DFT results

Within DFT-LDA, PbSiGe₂ [P3m1] (remark: doubtful: it includes the strain energy of another functional's geometry) is found to have an energy of formation of 0.24 eV/atom. Within GGA-PBEsol, InGaN₂ [P3m1] is found to have an energy of formation of -0.25 eV/atom. Within DFT-LDA, Sn₂GeSi [Pm] is found to have an energy of formation of 0.09 eV/atom. CuTaS₃ [Amm2] was studied in PET-OMat-S (machine-learned potential), where its energy of formation equals -0.43 eV/atom. Within r²SCAN, NbSiC₂ [P3m1] is found to have an energy of formation of -0.12 eV/atom. Within r²SCAN, TiFeCoNi [Pmm2] (remark: doubtful: it includes the strain energy of another functional's geometry) is found to have an energy of formation of -0.18 eV/atom. Within PET-OMat-S (machine-learned potential), GeBi2S2Te2 [Imm2] is found to have an energy of formation of -0.13 eV/atom. Within r²SCAN, Zn₃InGaO₆ [R3m] is found to have an energy of formation of -1.79 eV/atom. Within GGA-PBE, Ca2SnZrO6 [Fm-3m] is found to have an energy of formation of -2.61 eV/atom. Within PBE+U, RbLaCrO₄ [Pbcm] is found to have an energy of formation of -2.67 eV/atom. Within GGA-PBE, Zn₂GaAl₃O₈ [R3̄m] is found to have an energy of formation of -2.40 eV/atom. HfV₃C₄ [C2/m] was studied in r²SCAN, where its energy of formation equals -0.66 eV/atom. HfWCN [Pmn2₁] was studied in DFT-LDA, where its energy of formation equals -0.77 eV/atom. Within r²SCAN, tantala (Ta₂O₅) [Cmmm] is found to have an energy of formation of -3.10 eV/atom. Measurements on Ta2O5 (β, orthorhombic) find a formation enthalpy of -2047.3 kJ/mol. Within GGA-PBEsol, Ga₂ScAlN₄ [R3m] is found to have an energy of formation of -0.92 eV/atom. Within r²SCAN+rVV10, niobium diarsenide (NbAs₂) [C2/m] (remark: doubtful: it includes the strain energy of another functional's geometry) is found to have an energy of formation of -0.62 eV/atom. Ga₄Te₂SeS [P3m1] was studied in PBE+D3(BJ), where its energy of formation equals -0.42 eV/atom. MgLa₂GeO₆ [P4/mmm] was studied in r²SCAN, where its energy of formation equals -3.08 eV/atom. Within r²SCAN, NaAgSe [I4/mmm] is found to have an energy of formation of -0.66 eV/atom. TiNi₂Au [Fm3̄m] was studied in DFT-LDA (remark: doubtful: it includes the strain energy of another functional's geometry), where its energy of formation equals -0.35 eV/atom. Within PET-OMat-S (machine-learned potential), TaMoRuCo [Pmmm] is found to have an energy of formation of -0.05 eV/atom. Within GGA-PBEsol, Li3Au [Fm-3m] is found to have an energy of formation of -0.37 eV/atom. Within r²SCAN, Ge₂Bi₂STe₄ [Cm] is found to have an energy of formation of -0.10 eV/atom. Within PET-OMat-S (machine-learned potential), Pb₂SnSSe₂ [Immm] is found to have an energy of formation of -0.51 eV/atom. InGa₂AlSe₄ [P3m1] was studied in DFT-LDA (remark: doubtful: it includes the strain energy of another functional's geometry), where its energy of formation equals -0.55 eV/atom. BiGa₃N₄ [Pm] was studied in PET-MAD-S 1.6 (machine-learned potential), where its energy of formation equals -0.12 eV/atom. Within GGA-PBEsol, orthorhombic potassium niobate is found to have an energy of formation of -2.65 eV/atom. As measured, it has a formation enthalpy of -1336 kJ/mol, or -2.769 eV/atom (orthorhombic perovskite, powder, 298 K, oxide melt solution calorimetry with thermochemical cycle). Li₂NbBiO₆ [R3] (R3 configuration, 50% heteroatomic pairs) was studied in SCAN (remark: doubtful: it includes the strain energy of another functional's geometry), where its energy of formation equals -1.86 eV/atom. Within DFT-LDA, HZO (HfZrO₄) [Cmmm] (remark: doubtful: it includes the strain energy of another functional's geometry) is found to have an energy of formation of -3.80 eV/atom. CsLiTaNbO₆ [R3m] was studied in GGA-PBEsol, where its energy of formation equals -2.53 eV/atom. Within r²SCAN+rVV10, Mn₃Ga [Pm3̄n] (remark: not the ground state; doubtful: it includes the strain energy of another functional's geometry) is found to have an energy of formation of 0.20 eV/atom. Ba₂LaNbO₆ [C2/m] was studied in RPBE, where its energy of formation equals -2.99 eV/atom.